Crystal & Symmetry & Method & Isotropic modulus of rigidity [GPa] & E_iso [GPa] & Poisson's ratio of a randomly oriented polycrystal & Elastic stiffness coefficient c11 [GPa] & Elastic stiffness coefficient c12 [GPa] & Elastic stiffness coefficient c13 [GPa] & experiment \\
\hline
schreibersite (Fe3P) & - & PBE+U & 40.0 & 104 & 0.300 & 120 & 59.1 & 57.1 & - \\
rutile MnF2 & No. 136 & rev-vdW-DF2 & 26.9 & 73.4 & 0.364 & 102 & 82.8 & 73.6 & shear modulus = 30.84 GPa (rutile, 298 K, Hill average from single-crystal elastic constants, resonance), Poisson's ratio = 0.346 (rutile, 298 K, Hill average from single-crystal elastic constants, ultrasonic pulse), C11 = 105 GPa (single crystal, 200 K, ultrasonic velocity), C12 = 78 GPa (rutile, single crystal, resonance frequency), C13 = 72.6 GPa (single crystal, 200 K, ultrasonic velocity) \\
skutterudite RhAs3 & - & vdW-DF2 & 58.2 & 142 & 0.217 & 166 & 41.9 & 41.9 & - \\
titanite (CaTiSiO5) & No. 15 & optB88-vdW & 69.1 & 176 & 0.274 & 200 & 77.1 & 62.7 & - \\
BaMn2P2 & No. 139 & HSE06 & 32.3 & 80.4 & 0.244 & 124 & 13.3 & 28.1 & - \\
CsCl-type TlBr & - & BEEF-vdW & 7.28 & 19.0 & 0.304 & 32.3 & 8.0 & 8.0 & shear modulus = 8.9 GPa, Young's modulus = 23 GPa, Poisson's ratio = 0.32, C11 = 37.8 GPa (cubic, single crystal, 293 K), C12 = 14.58 GPa (cubic, single crystal, 298 K) \\
B1 CaO & - & revPBE+D3 & 79.2 & 192 & 0.210 & 227 & 51.6 & 51.6 & shear modulus = 81.2 GPa (lime, 298 K), Young's modulus = 200 GPa (ceramic), Poisson's ratio = 0.21 (300 K, isotropic average from elastic moduli), C11 = 219.4 GPa (Brillouin scattering), C12 = 62 GPa \\
rhombohedral Bi & - & revPBE & 10.1 & 26.5 & 0.307 & 59.6 & 20.6 & 15.5 & shear modulus = 12.7 GPa, Young's modulus = 31.7 GPa (298 K), Poisson's ratio = 0.33 (isotropic), C11 = 63.5 GPa (single crystal, 300 K), C12 = 24.5 GPa (4.2 K, ultrasonic pulse echo), C13 = 24.5 GPa (trigonal, single crystal, 293 K, ultrasonic) \\
bixbyite In2O3 & - & r2SCAN & 64.4 & 172 & 0.331 & 253 & 127 & 127 & In2O3 (phase not stated): Young's modulus = 160.03 GPa (film, 298 K, crystallised by plasma bombardment at -800 V bias, on glass, 30 nm indentation depth, nanoindentation) \\
hexagonal close-packed Re & - & HSEsol & 203 & 526 & 0.292 & 734 & 293 & 238 & shear modulus = 176 GPa (polycrystal, 293 K), Young's modulus = 460 GPa (hcp, 293 K, in tension), Poisson's ratio = 0.286 (hcp (A3)), C11 = 618.2 GPa (hexagonal, single crystal, 298 K), C12 = 270 GPa (single crystal, 300 K), C13 = 207.8 GPa (hexagonal, single crystal, 298 K) \\
Ti3AlC2 & No. 194 & HSE06 & 148 & 347 & 0.173 & 406 & 82.5 & 72.9 & shear modulus = 124 GPa, Young's modulus = 301 GPa (polycrystal, coarse-grained), Poisson's ratio = 0.2 (295 K, pulse-echo ultrasound) \\
CsMnBr3 & No. 194 & PBE+D3 & 7.37 & 19.1 & 0.293 & 27.5 & 9.8 & 6.2 & - \\
MnSiO3 & P21/c & AM05 & 33.1 & 83.8 & 0.266 & 80.3 & 24.8 & 54.6 & - \\
YbTe & No. 225 & B3LYP & 25.1 & 60.9 & 0.214 & 80.8 & 12.8 & 12.8 & - \\
rock-salt EuO & - & LAK & 62.1 & 157 & 0.267 & 214 & 62.2 & 62.2 & C11 = 192 GPa (single crystal, 78 K, ultrasonic velocities), C12 = 42.5 GPa (78 K) \\
rock-salt EuSe & Fm-3m & LAK & 32.6 & 76.3 & 0.170 & 106 & 4.7 & 4.7 & C11 = 116 GPa (cubic, 77 K), C12 = 12 GPa (cubic, 77 K) \\
C15 CaAl2 & - & vdW-DF-cx & 43.4 & 105 & 0.206 & 118 & 29.7 & 29.7 & Young's modulus = 85.5 GPa (nanoindentation), C11 = 97 GPa \\
B1 LiBr & - & PBE+D3 & 21.1 & 51.7 & 0.222 & 57.4 & 17.7 & 17.7 & shear modulus = 15.06 GPa (rock salt, 295 K, Hill average of single-crystal elastic constants, ultrasonic pulse), Young's modulus = 37.67 GPa (NaCl structure, polycrystal, 298 K, Voigt-Reuss-Hill average of single-crystal constants, from single-crystal elastic constants), Poisson's ratio = 0.259 (rock salt, 300 K, Hill average of single-crystal elastic constants, ultrasonic pulse), C11 = 39.4 GPa (300 K), C12 = 18.8 GPa (rock salt, single crystal) \\
BaCrO4 & Pnma & r²SCAN+rVV10 & 17.3 & 47.3 & 0.368 & 100 & 54.7 & 39.1 & - \\
grossular garnet Ca3Al2Si3O12 & - & revPBE+D3 & 102 & 252 & 0.235 & 304 & 85.9 & 85.9 & shear modulus = 107 GPa (cubic garnet, single crystal, resonant ultrasound spectroscopy), Poisson's ratio = 0.24 (grossular), C11 = 322 GPa (295 K, Brillouin scattering), C12 = 91 GPa (295 K, Brillouin scattering) \\
NbSe3 & No. 11 & revPBE+D3 & 37.3 & 93.6 & 0.254 & 92.4 & 28.7 & 41.1 & Young's modulus = 250 GPa (298 K, along chain axis, vibrating reed) \\
perovskite NaMnF3 & - & r²SCAN+U & 28.7 & 75.3 & 0.312 & 126 & 43.7 & 55.1 & - \\
3C-SiC & No. 216 & PBEsol & 187 & 437 & 0.171 & 390 & 138 & 138 & shear modulus = 192 GPa (zinc blende (3C, beta), quoted earlier experiment), Young's modulus = 410 GPa (3C, polycrystal), Poisson's ratio = 0.21 (CVD, 99.9995% pure), C11 = 395 GPa (3C, single crystal), C12 = 142 GPa (β, single crystal, 298 K) \\
mullite-type Bi2Ga4O9 & - & r²SCAN+rVV10 & 58.1 & 148 & 0.272 & 145 & 82.6 & 64.5 & - \\
monoclinic Cu2GeS3 & - & SCAN & 37.6 & 98.1 & 0.304 & 148 & 57.3 & 49.0 & - \\
Cr & No. 229 & r²SCAN+rVV10 & 127 & 276 & 0.0914 & 320 & 9.3 & 9.3 & shear modulus = 115 GPa (handbook value), Young's modulus = 289 GPa (293 K), Poisson's ratio = 0.21 (isotropic), C11 = 350 GPa (bcc), C12 = 67.8 GPa (bcc, single crystal, 298 K) \\
Pb & Fm-3m & optB88-vdW & 11.3 & 31.1 & 0.377 & 49.9 & 38.4 & 38.4 & shear modulus = 5.4 GPa (polycrystal, rolled), Young's modulus = 16 GPa (fcc, 298 K), Poisson's ratio = 0.45 (298 K), C11 = 49.66 GPa (fcc, single crystal, 296 K), C12 = 40.9 GPa (single crystal, 293 K, adiabatic, vibrating rod resonance) \\
Ta2AlC MAX phase & - & r²SCANh & 127 & 317 & 0.247 & 352 & 142 & 134 & shear modulus = 121 GPa (211 MAX phase), Young's modulus = 292 GPa (polycrystal, experiment), Poisson's ratio = 0.2 (211 MAX phase) \\
defect stannite HgIn2Te4 & - & PBEsol & 14.6 & 37.3 & 0.279 & 41.2 & 26.0 & 20.3 & C11 = 43.1 GPa (defect stannite, single crystal, 77 K, ultrasonic), C12 = 25.4 GPa (defect stannite, single crystal, 77 K or room temperature, ultrasonic pulse superposition), C13 = 21.8 GPa (defect stannite, single crystal, 77 K, ultrasonic) \\
hcp Tm & No. 194 & PBEsol & 32.9 & 80.5 & 0.223 & 92.5 & 27.5 & 24.6 & shear modulus = 30.4 GPa (hcp, 300 K), Young's modulus = 74 GPa (CRC handbook value), Poisson's ratio = 0.217 (hcp), C11 = 92.5 GPa (ultrasonic velocities at room temperature), C12 = 33.5 GPa (ultrasonic velocities at room temperature) \\
CuAu-type NbIr & - & vdW-DF3-opt2 & 111 & 293 & 0.321 & 455 & 143 & 201 & Young's modulus = 268 GPa (L1_0) \\
HfB2O5 & P21/c & PBE0 & 148 & 368 & 0.245 & 422 & 147 & 110 & - \\